Computed values

C₃Sc₂ in I4̄3d, No. 220 was studied in DFT-r2SCAN, where its width of the photon-energy interval showing hyperbolic behaviour equals 0.00 eV, its CIELAB chroma equals 10, its lightness L* equals 78, its CIELAB red–green component equals 2, its colour coordinate b* equals 10 and its minimum plasma energy over polarizations equals 1.50 eV.

Ag₂Se₄SiSr in I4̄2m, No. 121 was studied in DFT-r2SCAN, where its net spin moment equals 0.00 μB per atom.

Within DFT-r2SCAN, the (0001) surface of Hf2BeC2 in R3m is found to have an E_surf of 2.43 J m-2.

IrO₄Ta in P4̄2₁m, No. 113 was studied in DFT-r2SCAN, where its net spin moment equals 0.00 μB per atom.

The (10-1) surface of SrGd2ThAs4 in P2/c was studied in r²SCAN+rVV10, where its valence band maximum below the vacuum level equals 4.05 eV.

Within r²SCAN0, O₁₂Sc₂Si₃Sr₃ in Ia3̄d, No. 230 is found to have a net spin moment of 0.00 μB per atom.

B₂Cr in R3̄m, No. 166 was studied in DFT-r2SCAN, where its density equals 5.25 g/cm^3, its ΔE vs. competing phases equals 13 meV per atom, its cohesive energy of the solid equals 5.63 eV atom⁻¹ and its total density of states (TDOS) at E_F equals 0.31 per eV per atom. Experimentally, B2Cr (AlB2 type, P6/mmm) has a density of 5.16 g/cm³ (X-ray).

Within DFT-r2SCAN, PdPtS₂ in P4₂/m, No. 84 is found to have a bulk modulus B_0 of 142 GPa.

Mg₂Mo₂O₈W in Cmc2₁, No. 36 (temperature: 300) was studied in Boltzmann equation in PET-MAD, on a structure that the potential relaxed and DFT didn't, where its average phonon thermal conductivity at 300 K from Boltzmann transport with an ML potential equals 14.82 W/m-K, its lattice thermal conductivity (LTC) along the highest-LTC direction, MLFF-based BTE, 300 K equals 18.52 W/m-K, its phonon thermal conductivity κ_ph in the direction where it is lowest, from the Boltzmann equation with an ML potential at 300 K equals 8.58 W/m-K, its max/min LTC anisotropy at 300 K (MLIP-BTE) equals 2.16, its isotopically pure mean κ_L at 300 K (MLIP, BTE) equals 15.17 W/m-K and its average phonon broadening relative to mode frequency at 300 K from the BTE with a machine-learning force field equals 0.87 %.

Within DFT-r2SCAN, Be₂GeN₂ in Cmc2₁, No. 36 is found to have a bulk modulus B_0 of 139 GPa.

Within DFT-r2SCAN, the (101) facet of HfN₄O₈Ta₄Ti in P2₁, No. 4 is found to have an E_surf of 1.55 J m-2.

Within DFT-r2SCAN, LuN in Fm-3m is found to have a net spin moment of 0.00 μB per atom.

Within r²SCAN+rVV10, AgCuSiTe₄Zn in I4̄, No. 82 (temperature: 300) is found to have a κ_L along c at 300 K (r2SCAN-BTE) of 3.14 W/m-K.

PtZr2Se6 in P-31m was studied in r²SCAN+rVV10, where its hole effective mass in the heaviest direction equals 4.36 m_e, its VB1–VB2 splitting at the VBM equals 0.00 eV, its minimum VB1–VB2 splitting over states near the VBM equals 0.00 eV and its abs(E_v↑ − E_v↓) equals 0.00 eV.

Sb₂Sr₂Zn in Pm, No. 6 was studied in r²SCAN+rVV10, where its density equals 5.19 g/cm^3, its ΔE vs. competing phases equals 27 meV per atom, its cohesive energy of the solid equals 3.22 eV atom⁻¹ and its total density of states (TDOS) at E_F equals 0.04 per eV per atom.

Within HSE06+D3, As₂ClGa₂H₂I in Pm, No. 6 is found to have a ΔE_f of -0.40 eV atom⁻¹.

Within DFT-r2SCAN, the (0001) facet of Al₃GaO₁₁PbPt₂ in P6₃mc, No. 186 (remark: may be polar) is found to have an E_surf of 1.08 J m-2.

F₉Pb₃Sb in P4/nmm, No. 129 was studied in PBE0, where its E_g^PBE0 equals 6.28 eV.

Within PBE0, ClF₅Sr in P1̄, No. 2 is found to have a calculated bandgap energy of 6.74 eV.

Within Boltzmann equation in PET-MAD, on a structure that the potential relaxed and DFT didn't, Al₅BO₉ in Cmc2₁, No. 36 (temperature: 300) is found to have a MLIP-BTE fraction of phonon thermal conductivity arising from intermode tunneling at 300 K of 7.82 %, a relative contribution of four-phonon processes to the scattering of heat-carrying modes at 300 K, from the Boltzmann transport equation with a machine-learned potential of 6.8 %, a phonon mean free path at 50% cumulative lattice thermal conductivity at 300 K (BTE, machine-learning potential) of 35.3 nm, a lattice thermal conductivity κ_a at 300 K (Boltzmann transport, ML potential) of 10.49 W/m-K, a MLIP-based phonon thermal conductivity in the b direction at 300 K from Boltzmann transport theory of 7.28 W/m-K and a c-axis lattice thermal conductivity at 300 K from the Boltzmann transport equation with a machine-learned potential of 8.91 W/m-K. In experiments on it, the thermal conductivity is 4.96 W/(m K) (ceramic, 298 K, 99% dense).

Heusler InPt₂Sc was studied in DFT-r2SCAN, where its ΔE vs. competing phases equals 11 meV per atom and its total density of states (TDOS) at E_F equals 0.43 per eV per atom.

Within HSE06+D3, BeSnTe₂ in I4̄2d, No. 122 is found to have a calculated minimum direct energy gap of 0.38 eV, a calculated band gap with SOC of 0.09 eV, a density of 5.81 g/cm^3 and a ΔE vs. competing phases of 232 meV per atom.

The (10-10) surface of ZnGa2O4 in R-3 was studied in DFT-r2SCAN, where its valence band maximum below the vacuum level equals 6.70 eV.

LiLuMo2O8 in I-4 was studied in r²SCAN with the gap of HSE06, with independent particles, where its max. principal optical refractive index extrapolated to zero photon energy equals 2.16 and its E_0 (Wemple-DiDomenico model) equals 8.4 eV.

wurtzite ZnSe in P63mc (wavelength: 248) was studied in HSE06 with independent particles, where its HSE06 absorption coefficient at 248 nm equals 42.32 per μm and its ion-clamped IPA dielectric constant computed on HSE06 bands equals 5.71. In experiments on ZnSe (F-43m), the electronic permittivity is 5.9.

Within r²SCAN+rVV10, Pb₂PoTe in R3̄m, No. 166 is found to have a net spin moment of 0.00 μB per atom.

Within DFT-r2SCAN, BePd₂ in R3̄m, No. 166 is found to have a ΔE_f of -0.36 eV atom⁻¹.

Within r²SCAN+D4, the (0001) surface of GaGeSe in P3m1 is found to have an E_surf of 0.12 J m-2.

GeO₈Ti₃ in P4̄m2, No. 115 was studied in DFT-HSE06, where its calculated bandgap energy equals 3.69 eV.

Within r²SCAN+rVV10, BaSb₂Sn₂ in R3̄m, No. 166 is found to have a bulk modulus B_0 of 39 GPa.

NaAg3Si2O6 in Pca21 was studied in r²SCAN+rVV10, where its ΔE_f equals -1.82 eV atom⁻¹.

Within DFT-r2SCAN, hexagonal GaP is found to have a density of 4.13 g/cm^3, a ΔE vs. competing phases of 10 meV per atom and a cohesive energy of the solid of 3.63 eV atom⁻¹. Experimentally, GaP (cubic -43m, F-43m) has a density of 4130 kg/m³. Experimentally, GaP (sphalerite, F-43m) has a cohesive energy of 168.8 kcal/mol (heat of atomization from formation and evaporation heats).